We ran DFT-r2SCAN on cubic perovskite yttrium monoaluminate (remark: without LO-TO splitting) and found that its maximum zone-center phonon frequency (no LO-TO splitting) is 790 1/cm.
We ran GFN1-xTB (tight binding) on GeSi3 (space group P3m1, No. 156) (remark: without LO-TO splitting) and found that its maximum zone-center phonon frequency (no LO-TO splitting) is 445 1/cm. As measured, Si0.75Ge0.25 (diamond-type random alloy, Fd-3m) has a highest zone-centre phonon of 502 cm⁻¹ (film, 300 K, Raman scattering).